First-principles data

When C49 TiSi2 (+2% (100) biaxial strain, out-of-plane dimension fixed) is calculated with GGA-PBEsol, the electronic density of states near the Fermi level (within about 0.2 eV) is 0.273 states/eV per atom, the E_strain is 10.90 meV/atom and the direction-averaged in-plane stress σip (positive for tension) is 6.013 GPa.

When Ni2Al (Cmc21, #36) (under 2.5 GPa) is calculated with GGA-PBEsol, the electronic density of states near the Fermi level (within about 0.2 eV) is 0.740 states/eV per atom.

When In7P5Sb2 (R3m) is calculated with GGA-PBEsol, the K0 is 57 GPa.

When In4AlPN4 (Imm2) is calculated with HSE06, the calculated VBM–CBM gap is 0.15 eV.

When Al3BSb4 (Pmm2, #25) is calculated with HSE06, the mass density is 4.586 g/cc, the average distance from each atom to its closest neighbor is 2.482 Å, the lattice parameter a is 4.164 Å, the b is 8.415 Å, the c is 5.982 Å and the average distance from the Sb site to the atoms in its nearest-neighbour shell is 2.528 Å.

We ran HSE06 on In2Al2AsSb3 (P-4m2, #115) and found that its calculated minimum vertical band gap is 0.859 eV.

When Mg2ZnCdPt2O8 (Imm2, #44) (uniaxial [010] strain of +0.5%) is calculated with GGA-PBEsol (remark: doubtful), the static dielectric constant is 10.4.

We ran GGA-PBEsol on SrPtCu (P-6m2, #187) and found that its V/N is 21.8 Å³/atom.

When CdSc3C (Pm-3m, #221) is calculated with r²SCAN, the calculated VBM–CBM gap is 0.00 eV.

We ran GGA-PBEsol on PdP2O6 (Pmna) (+1.5% uniaxial strain along [100]) and found that its V/N is 13.7 Å³/atom. Experimentally, unstrained PdP2O6 (Pmna) has a volume of 13.41 Å³/atom (diffraction).

We ran r²SCAN on W3Nb2MoRu3Ni3 (P-1) and found that its average distance from Nb to its 12 nearest neighbors is 2.724 Å.

We ran GGA-PBEsol on Y3AlN (Pm-3m) and found that its mass density is 4.850 g/cc, its average distance from each atom to its closest neighbor is 2.557 Å, its lattice parameter a is 4.723 Å and its average distance from Y to its 2 nearest neighbors is 2.361 Å.